DFT results

compound	space group	case	functional	result	experimental value
Y₂O₂Te	I4/mmm, #139	+1.6% uniaxial strain along [100], other dimensions held	DFT-PBEsol	calculated lowest direct band-gap energy E_dir 2.069 eV	-
Sc2GaN3	C2/c	on the lattice of Sc2InN3	GW (G₀W₀@HSE06)	calculated lowest direct band-gap energy E_dir 2.658 eV	-
Cd4S2SeTe	I-4	-	DD-RSH-CAM	calculated lowest direct band-gap energy E_dir 1.976 eV	-
ordered Hf₀.₅Ti₁.₅SiC₃	P3m1, #156	-1.5% biaxial strain in the (0001) plane	DD-PBE0	calculated lowest direct band-gap energy E_dir 1.099 eV	-
ordered Cd₀.₂Hg₀.₄Zn₀.₄Te	R3m, #160	-	DD-r²SCANH+SOC	calculated lowest direct band-gap energy E_dir 0.652 eV	-
SnC₂N₂S₂	P1̄, #2	-	DD-r²SCANH+SOC	calculated lowest direct band-gap energy E_dir 3.891 eV	optical gap 3.37 eV (powder, diffuse reflectance)
LuInSe₂	R3m, #160	-	r²SCAN0	calculated lowest direct band-gap energy E_dir 3.193 eV	-
TlBiTe₂	R3m, #160	-	GW (G₀W₀@HSE06)	calculated lowest direct band-gap energy E_dir 1.066 eV	-
RuPSe	P2₁/c, #14	at 3 GPa	N12-SX	calculated lowest direct band-gap energy E_dir 1.624 eV	-
zincblende GaN	F4̄3m, #216	-	DD-PBE0	calculated lowest direct band-gap energy E_dir 3.015 eV	band gap 3.3 eV (zincblende, 0 K)
ordered Ba₀.₅Ca₀.₅FBr	P4mm, #99	-	DFT-HSE06	calculated lowest direct band-gap energy E_dir 5.793 eV	-
AgCuCdSiTe₄	I4̄, #82	+2% biaxial strain in the (110) plane	DFT-HSE06	calculated lowest direct band-gap energy E_dir 1.003 eV; E_strain 5.891 meV/atom; average in-plane stress (tensile positive) 1.559 GPa	-